{"compound": "Cu2FeSnS4", "space_group": "Fmm2", "method": "r2SCAN", "cell volume per atom [Å³ per atom]": 20, "lab value": "Cu2FeSnS4 (P-42m): volume 19.84 Å³/atom (diffraction)"}
{"compound": "molybdenum indium telluride (Mo3InTe3)", "space_group": "P63/m", "system": "-3% biaxial strain in the (0001) plane", "method": "r2SCAN", "computed bandgap energy [eV]": 0.0, "lab value": "unstrained Mo3InTe3 (P63/m): band gap 0 eV (a metal, no gap)"}